Calculated properties

[rVV10] NbCoSe2 [P-4m2]: magnetic moment = 0.10 μB/atom
[LDA] MnRuSe2 [#115]: magnetic moment = 0.45 μB/atom
[BEEF-vdW] AsCuEu [#129]: magnetic moment = 2.34 μB/atom; vs lab value: AsCuEu (hexagonal Ni2In-type, P63/mmc): saturation moment per atom 2.333 μB (single crystal, in a saturating field, 2 K, vibrating sample magnetometry)
[optPBE-vdW] IrMoO6Ru [#164], P-3m1 order with 0% unlike pairs: magnetic moment = 0.21 μB/atom
[HSE06] AuMn5Pt4 [#123], spins ferromagnetic: magnetic moment = 2.33 μB/atom
[PBEsol] CoCu5 [#12], on the lattice of CoNi5: magnetic moment = 0.18 μB/atom
[LDA] SnTiZn [#194]: magnetic moment = 0.12 μB/atom
[PBEsol] Cl8Cu2K2Pd [#12]: magnetic moment = 0.15 μB/atom
[PBEsol] PrMgPO [R-3m]: magnetic moment = 0.50 μB/atom
[r2SCAN] CrFe4Pt18V [#139], -2.4% biaxial strain in the (001) plane (remark: not the ground state): magnetic moment = 0.99 μB/atom
[WC] AlCo [#166]: magnetic moment = 0.30 μB/atom
[r2SCAN+D3(BJ)] V2Sn2S5Se3 [Pm]: magnetic moment = 0.15 μB/atom
[SCAN] Mn2Zn3Zr [#123]: magnetic moment = 0.00 μB/atom
[LDA] USbBi [P4/nmm], +2.4% biaxial strain in the (001) plane: magnetic moment = 0.00 μB/atom
[r2SCAN] AuCo5 [#65]: magnetic moment = 1.54 μB/atom
[rVV10] rutile NiO2: magnetic moment = 0.17 μB/atom